We ran PET-OMAD-S (machine-learned potential) on MgZn3Se4 [Cm, No. 8] and found that its volume is 23.3 A^3/atom. When Ba [Im-3m] (at 4.5 GPa) is calculated with LDA, the volume is 39.2 A^3/atom. Experimentally, Ba (Im-3m) at ambient pressure has a volume of 63.44 Å³/atom (300 K, diffraction). When Ti2RuAl [P4/mmm] is calculated with LDA, the volume is 14.5 A^3/atom. When TaNbB2 [P4/mmm, No. 123] is calculated with GGA-PBEsol, the volume is 11.9 A^3/atom. We ran GGA-PBEsol on ZrWTi2Si4 [I-4m2, No. 119] and found that its volume is 16.5 A^3/atom. When GaAl3As4 [P-43m, No. 215] is calculated with GGA-PBEsol, the volume is 23.0 A^3/atom. We ran PET-OMat-S (machine-learned potential) on HfTa3Al2C2 [P3m1, No. 156] and found that its volume is 15.0 A^3/atom. We ran GGA-PBEsol on Pb4TeSe3 [Pm-3m, No. 221] and found that its volume is 29.8 A^3/atom. We ran LDA on D022 VAl3 [I4/mmm] and found that its volume is 14.0 A^3/atom. When Al2PAs [P3m1, No. 156] is calculated with GGA-PBE, the volume is 22.2 A^3/atom. We ran r2SCAN+rVV10 on epsilon-TiH2 [I4/mmm] (at 6 GPa) and found that its volume is 6.8 A^3/atom. In experiments on TiH2 (I4/mmm) at ambient pressure, the volume is 7.25 Å³/atom (diffraction). When ZrSiC2 [R3m, No. 160] is calculated with r²SCAN, the volume is 13.4 A^3/atom. We ran LDA on 2H-SnS2 [P-3m1] and found that its volume is 21.8 A^3/atom. When Li2AuGa [F-43m, No. 216] is calculated with GGA-PBEsol, the volume is 14.5 A^3/atom. As measured, it has a volume of 14.81 Å³/atom (diffraction). When rock-salt LaP [Fm-3m] is calculated with PBE+D3, the volume is 27.1 A^3/atom. In the lab, LaP (Fm-3m) shows a volume of 27.18 Å³/atom (diffraction). We ran SevenNet-l3i5+D3(BJ) (machine-learned potential) on lithium azide [R-3m, No. 166] and found that its volume is 10.9 A^3/atom. We ran PET-OMat-S (machine-learned potential) on cubic gallium(III) arsenide (P = 1.5 GPa) and found that its volume is 23.3 A^3/atom. When GaAs (F-43m) at ambient pressure is measured, the volume is 22.59 Å³/atom (diffraction). When AgPt [P4/mmm, No. 123] is calculated with PET-OMAD-S (machine-learned potential), the volume is 15.7 A^3/atom. When InPS4 [I-4, No. 82] is calculated with GGA-PBEsol, the volume is 23.8 A^3/atom. When InPS4 (I-4) is measured, the volume is 23.87 Å³/atom (diffraction). We ran GGA-PBEsol on B20 iron monosilicide (P = 4.5 GPa) and found that its volume is 10.5 A^3/atom. We ran PET-OMat-S (machine-learned potential) on MgZnO2 [R3m, No. 160] (+0.75% strain applied along the [11-20] axis) and found that its volume is 12.3 A^3/atom. When beta-lithium aluminide is calculated with GGA-PBE, the volume is 16.1 A^3/atom. When SrZnAsF [P4/nmm, No. 129] is calculated with GGA-PBEsol, the volume is 18.7 A^3/atom. When L10 titanium aluminide (P = 8 GPa) is calculated with GGA-PBEsol, the volume is 14.9 A^3/atom. We ran GGA-PBEsol on rock-salt BaSe [Fm-3m] and found that its volume is 35.1 A^3/atom. As measured, it has a volume of 35.94 Å³/atom (diffraction). We ran optB86b-vdW on rock salt strontium sulphide (-1% strain applied along the [001] axis) and found that its volume is 26.9 A^3/atom. As measured, unstrained SrS (Fm-3m) has a volume of 27.14 Å³/atom (diffraction). When rorisite (CaFCl) (P = 4 GPa) is calculated with r²SCAN, the volume is 16.2 A^3/atom. In experiments on CaFCl (P4/nmm) at ambient pressure, the volume is 17.23 Å³/atom (diffraction). We ran PET-OMAD-S (machine-learned potential) on CaCd2P2 [P-3m1, No. 164] and found that its volume is 21.6 A^3/atom. In the lab, it shows a volume of 22.28 Å³/atom (diffraction). When HfZr3N4 [P-6m2, No. 187] is calculated with LDA, the volume is 11.5 A^3/atom. When L10 AuCu [P4/mmm] is calculated with EAM (force field), the volume is 14.4 A^3/atom. Experimentally, it has a volume of 14.39 Å³/atom (diffraction). We ran LDA on lithium antimonide [Fm-3m, No. 225] ((001) plane strained biaxially by +0.8%) and found that its volume is 16.5 A^3/atom. In experiments on unstrained Li3Sb (Fm-3m), the volume is 17.64 Å³/atom (diffraction). We ran LDA on RbAgCl2 [P4/mmm] and found that its volume is 25.4 A^3/atom.